DFT results

When ceria (cerium(IV) oxide) is calculated with HSE06, the computed lowest direct band-gap energy E_dir is 3.745 eV. In the lab, CeO2 (Fm-3m) shows a smallest direct gap of 3.27 eV (cubic fluorite, powder, UV-vis absorption). When monoclinic Sn2Ge3SiN8 (Cm, No. 8) (ε_biax = +0.5% in the (001) plane) is calculated with vdW-DF-cx, the computed lowest direct band-gap energy E_dir is 1.121 eV. We ran GW (G0W0@PBE) on cubic perovskite KPbBr3 (Pm-3m) and found that its computed lowest direct band-gap energy E_dir is 2.471 eV. When tetragonal ordered Ge0.5Si2.5N4 (I-4, No. 82) (ε_biax = +1.5% in the (100) plane) is calculated with GFN1-xTB (tight binding), the computed lowest direct band-gap energy E_dir is 3.636 eV. We ran HSE06@PBE on monoclinic ordered Ge0.5Si0.5O2 (P21, No. 4) (under uniaxial strain of +1.5% in the [100] direction) and found that its computed lowest direct band-gap energy E_dir is 6.094 eV. When PbSiN2 (P3m1) (-0.5% biaxial strain in the (0001) plane) is calculated with LDA, the computed lowest direct band-gap energy E_dir is 1.114 eV. When monoclinic GaInPAs (Pm, No. 6) (ε_biax = -1.5% in the (100) plane) is calculated with PBEsol+D3, the computed lowest direct band-gap energy E_dir is 0.330 eV. We ran GW (G0W0@PBE) on tetragonal ordered Mg0.5Cd0.5Te (P-4m2, No. 115) (under uniaxial strain of +2.4% in the [001] direction) and found that its computed lowest direct band-gap energy E_dir is 2.452 eV. When trigonal CaMg2PBi (P3m1, No. 156) (under biaxial strain of +3.6% in the (11-20) plane, other dimensions fixed) is calculated with PBE0@PBE, the computed lowest direct band-gap energy E_dir is 1.485 eV. When Mg2AsF (R-3m) (at 10 GPa) is calculated with LDA, the computed lowest direct band-gap energy E_dir is 1.745 eV. We ran GW (G0W0@PBE) on cubic CsI (cesium iodide) (Fm-3m, No. 225) (ε_biax = -1.5% in the (001) plane) and found that its computed lowest direct band-gap energy E_dir is 6.000 eV. As measured, unstrained CsI (Pm-3m) has a band gap of 6.4 eV (host lattice of activated phosphor). When triclinic ordered Sn0.0625Ge0.3125Si0.625 (P1, No. 1) is calculated with HSE06@PBE, the computed lowest direct band-gap energy E_dir is 1.052 eV. We ran r²SCAN+D3(BJ) on SnPtSe4 (P2/m) (+1% biaxial strain in the (100) plane, other dimensions held) and found that its computed lowest direct band-gap energy E_dir is 0.846 eV. When cubic lanthanum cobalt oxide (at 10 GPa) is calculated with r²SCAN+rVV10 (remark: doubtful: the gap is so narrow that the bands may be crossed or inverted), the computed lowest direct band-gap energy E_dir is 0.440 eV. In the lab, LaCoO3 (rhombohedral distorted perovskite, R-3c) at ambient pressure shows a band gap of 0.6 eV. We ran HSE06@PBE on tetragonal AlGa2InP4 (P-4m2, No. 115) and found that its computed lowest direct band-gap energy E_dir is 2.147 eV. When zinc-blende gallium(III) nitride (F-43m, No. 216) is calculated with GW (G0W0@PBE), the computed lowest direct band-gap energy E_dir is 2.631 eV. In the lab, GaN (F-43m) shows a band gap of 3.3 eV (cubic).